{"compound": "LaRu₃Si₂ (lanthanum ruthenium silicide)", "space_group": "P6/mmm, #191", "method": "SevenNet-l3i5 (machine-learned potential)", "average volume per atom [Å^3/atom]": 16.9, "experimental value": "LaRu3Si2 (P63/m): volume 16.55 Å³/atom (diffraction)"}
{"compound": "intermetallic CuAgInSn", "space_group": "P3m1, #156", "system": "+3% biaxial strain parallel to (101̄0)", "method": "MACE-MPA-0 (machine-learned potential)", "average volume per atom [Å^3/atom]": 23.0}